In the lab, unstrained NbP2 (C2/m) shows a density of 5.392 g/cm³ (X-ray).
Q: What does DFT-r2SCAN give for NbP2 (space group C2/m) (+2.4% uniaxial strain along [010])?
A: The unit-cell edge length a is 8.861 Å, the cell length b is 3.374 Å, the c-axis lattice parameter is 7.519 Å, the crystal density is 5.248 g/cc, the average nearest-neighbor distance is 2.466 Å and the d_min(P–first shell) is 2.194 Å.

Task: estimate the DFT-r2SCAN result for Ru3Ti (space group Pm-3m).
Answer: unit-cell edge length a 3.825 Å, crystal density 10.41 g/cc and average nearest-neighbor distance 2.705 Å

Experiment gives InCu2Hf (Fm-3m) a = 6.351 Å (single crystal, single-crystal X-ray diffraction).
Q: What does DFT-r2SCAN give for InCu2Hf (space group Fm-3m)?
A: The unit-cell edge length a is 6.349 Å, the crystal density is 10.91 g/cc and the average nearest-neighbor distance is 2.749 Å.

Q: What does DFT-HSE06 give for In2CuAgTe4 (space group I-4) (external pressure of 4 GPa)?
A: The unit-cell edge length a is 6.210 Å, the c-axis lattice parameter is 12.43 Å, the crystal density is 6.316 g/cc and the average nearest-neighbor distance is 2.617 Å.

Task: estimate the DFT-r2SCAN result for BeCsCl3 (space group C2/m) (remark: doubtful: two programs disagree under PBEsol).
Answer: unit-cell edge length a 11.34 Å

Task: estimate the DFT-r2SCAN result for CuLuSi (space group P63mc) ((0001) in-plane biaxial strain of +1%).
Answer: unit-cell edge length a 4.151 Å, c-axis lattice parameter 6.909 Å, crystal density 8.586 g/cc, average nearest-neighbor distance 2.560 Å, d_min(Si–first shell) 2.436 Å and longest center-to-vertex distance in the Si coordination polyhedron 2.436 Å

Task: estimate the DFT-HSE06 result for Cs2H2SSe (space group Pm).
Answer: unit-cell edge length a 4.973 Å, cell length b 5.543 Å, c-axis lattice parameter 7.455 Å, crystal density 3.118 g/cc, average nearest-neighbor distance 2.042 Å and average distance between each Se atom and its closest neighbour 1.468 Å

Q: What does DFT-r2SCAN give for Al3CuP2Se2 (space group P-4m2) ((001) in-plane biaxial strain of -1%)?
A: The unit-cell edge length a is 3.853 Å, the c-axis lattice parameter is 11.25 Å, the crystal density is 3.624 g/cc, the average nearest-neighbor distance is 2.377 Å, the d_min(P–first shell) is 2.362 Å and the longest center-to-vertex distance in the P coordination polyhedron is 2.369 Å.

In the lab, Sb2S3 (Pnma) shows a = 11.314, b = 3.837, c = 11.234 Å (X-ray diffraction, on the paper's own axes). In the lab, unstrained Sb2S3 (orthorhombic, Pnma) shows a density of 4.64 g/cm³.
Task: estimate the r2SCAN+D3(BJ) result for orthorhombic Sb2S3 ((001) in-plane biaxial strain of +4.5%).
Answer: unit-cell edge length a 11.97 Å, cell length b 4.010 Å, c-axis lattice parameter 10.83 Å, crystal density 4.340 g/cc, average nearest-neighbor distance 2.513 Å and d_min(Sb–first shell) 2.459 Å

Task: estimate the DFT-PBEsol result for Cu3Ni (space group C2/m).
Answer: unit-cell edge length a 4.324 Å, cell length b 2.491 Å, c-axis lattice parameter 8.307 Å, crystal density 9.396 g/cc, average nearest-neighbor distance 2.483 Å and average nearest-neighbor distance around Cu (CN = 12) 2.501 Å

Q: What does DFT-r2SCAN give for CdMgSSe (space group P3m1) (external pressure of 2 GPa)?
A: The unit-cell edge length a is 4.125 Å, the c-axis lattice parameter is 6.742 Å, the crystal density is 4.141 g/cc, the average nearest-neighbor distance is 2.501 Å, the d_min(Mg–first shell) is 2.466 Å and the longest center-to-vertex distance in the Mg coordination polyhedron is 2.548 Å.

Q: What does rVV10 give for TaSn2S2Se4 (space group P3m1)?
A: The unit-cell edge length a is 3.743 Å, the c-axis lattice parameter is 18.27 Å, the crystal density is 5.979 g/cc and the average nearest-neighbor distance is 2.663 Å.

In the lab, Nb3B4 (Immm) shows a = 3.137, b = 3.305, c = 14.82 Å (diffraction, on the paper's own axes) and a density of 7.28 g/cm³ (orthorhombic, theoretical density from lattice).
Q: What does DFT-r2SCAN give for Nb3B4 (space group Immm)?
A: The unit-cell edge length a is 3.145 Å, the cell length b is 3.303 Å, the c-axis lattice parameter is 14.09 Å, the crystal density is 7.304 g/cc, the average nearest-neighbor distance is 2.071 Å and the d_min(Nb–first shell) is 2.371 Å.

Q: What does DFT-r2SCAN give for CsGeSb (space group P3m1)?
A: The unit-cell edge length a is 4.284 Å, the c-axis lattice parameter is 6.858 Å, the crystal density is 4.987 g/cc and the average nearest-neighbor distance is 3.054 Å.

Task: estimate the DFT-HSE06 result for AlGa2InAs4 (space group Pmm2) ((001) in-plane biaxial strain of +1.6%).
Answer: unit-cell edge length a 4.151 Å, cell length b 4.154 Å, c-axis lattice parameter 11.44 Å, crystal density 4.892 g/cc, average nearest-neighbor distance 2.503 Å and d_min(As–first shell) 2.478 Å

Q: What does DFT-r2SCAN give for AlAgGeSe4 (space group I-4)?
A: The unit-cell edge length a is 5.852 Å, the c-axis lattice parameter is 10.41 Å, the crystal density is 4.877 g/cc, the average nearest-neighbor distance is 2.423 Å and the average nearest-neighbor distance around Se (CN = 3) is 2.482 Å.